Simulation summary

[N12-SX] Ag2WSe4, sheet: ionization energy = 5.43 eV
[r²SCAN] NaAcPb2Se2S2 (space group Imm2): volume = 28.3 Å³/atom
[HSEsol] CoPtSe4, aluminum at the cobalt position in a sheet, 1 in 6: work function = 6.10 eV
[PBEsol+DMFT] orthorhombic Pt5Ni (space group #65), (010) surface, 5.8 Å film: largest lasting moment of a d shell in the paramagnet = 0.564 μB, largest instantaneous moment of a d shell = 1.058 μB, mass enhancement of the quasiparticles = 1.437
[r²SCAN] trigonal SrCa2Nb3O9 (space group #164): density of states within about 0.4 eV of the Fermi level = 0.240 states/eV per atom
[GGA-PBEsol] Cu2Sb-type manganese aluminum germanide: lattice constant a = 3.844 Å, lattice constant c = 5.839 Å; vs lab value: a = 3.914 Å
[HSE06+D3(BJ)] Zr3S2Se4 (space group P3m1), Br substituting for Se (site 4 of 4), 1 in 16 (remark: doubtful: it includes the strain energy of another functional's geometry): substitution energy = -0.15 eV
[HISS] orthorhombic Pd2NiTe2 (space group #72), (010) surface, 22.5 Å film: work function = 4.91 eV
[r²SCAN+D3(BJ)] SrCaAg3 (space group Cmcm), Hf substituting for Ca, 1 in 6: density of states within about 0.4 eV of the Fermi level = 0.487 states/eV per atom
[r²SCAN+D4] monoclinic Cd5STe4 (space group #8), neutral hydrogen in an interstitial position, 30-atom cell, from the pure elements (remark: doubtful): defect formation energy = 1.91 eV
[GGA-PBEsol] ScNaNbVO7 (space group P1): volume = 13.9 Å³/atom
[rVV10] RuPdPtO6 (space group P312): volume = 11.9 Å³/atom
[GGA-PBEsol] rhombohedral Al7P3As4 (space group #160), neutral aluminum-on-arsenic antisite (site 2 of 4), 56-atom cell (remark: doubtful): net spin moment of the cell = 0.222 μB, largest spin moment on one atom = 0.035 μB
[SevenNet-l3i5 (machine-learned potential)] tetragonal WRh (space group #123): volume = 15.1 Å³/atom
[r²SCAN] monoclinic In6GaBi2 (space group #12), (110) surface, 9.3 Å film: work function = 3.97 eV
[GGA-PBEsol] tetragonal Mg5LaAg4 (space group #123), neutral native silver interstitial, 40-atom cell, from the pure elements: defect formation energy = 0.77 eV
[GGA-PBEsol] LiSrP (space group P63/mmc), (11-20) surface, 4.3 Å film: calculated smallest direct gap = 0.490 eV
[GGA-PBEsol] In6GaTe6Se (space group Cm), neutral Ga-on-Te antisite (site 1 of 6), 42-atom cell, from the pure elements (remark: doubtful): defect formation energy = 0.48 eV
[GGA-PBEsol] MgCdZn2O4 (space group I-4m2), (100) surface, 8.8 Å film: calculated smallest direct gap = 1.021 eV
[PET-MAD-S 1.6 (machine-learned potential)] orthorhombic YRhGa (space group #62), neutral rhodium vacancy, 24-atom cell, from the pure elements: defect formation energy = 2.08 eV
[r²SCAN] monoclinic Ti3VC2N2 (space group #12), (010) surface, 4.5 Å film: mean distance to the nearest neighbour = 2.016 Å, distance between the film's outermost nuclei = 3.147 Å, shortest distance between two atoms = 1.968 Å
[MS-B86bl] rhombohedral Cd4Se3Te (space group #160), bromine at the selenium position (site 3 of 3), 1 in 12 (remark: doubtful: it includes the strain energy of another functional's geometry): substitution energy = 0.69 eV
[LDA] SnO (tin(II) oxide), nitrogen at the oxygen position in a sheet, 5.56% N: work function = 5.25 eV
[rVV10] hexagonal Mg5Cu (space group #189), (10-10) surface, 4.6 Å film (remark: doubtful: it includes the strain energy of another functional's geometry): surface energy = 0.85 J/m2
[r²SCAN+D3(BJ)-ATM] tetragonal VPd14Ga (space group #123), neutral palladium vacancy (site 2 of 5), 32-atom cell (remark: doubtful): net spin moment of the cell = 1.618 μB
[HSE] tetragonal Nb4ZnSi (space group #124), neutral zinc-on-silicon antisite, 24-atom cell: density of states within about 0.4 eV of the Fermi level = 0.521 states/eV per atom
[GGA-PBEsol] cubic Ra2TlTaO6 (space group #225), (110) surface, 6.0 Å film: electron affinity = 5.08 eV
[r²SCAN+D3(BJ)] HfPtS3Se (space group Pm): calculated band gap = 0.94 eV
[r²SCAN] Cd2Zn2Se3Te (space group C2), Sb substituting for Zn, 1 in 8: lattice constant a = 13.48 Å, lattice constant b = 6.072 Å, lattice constant c = 6.047 Å, mean distance from the doped site to its 4 nearest neighbours = 2.892 Å, change in volume per atom = 2.422 %
[rVV10] rhombohedral Pt3TeSe5 (space group #146), sheet, 1 layer (remark: doubtful): electron affinity = 4.66 eV
[HSEsol] orthorhombic AgNO3 (lunar caustic) (space group #18), (001) surface, 10.2 Å film: calculated smallest direct gap = 4.050 eV
[MACE-MPA-0 (machine-learned potential)] tetragonal ScMo2In4 (space group #139): volume = 20.3 Å³/atom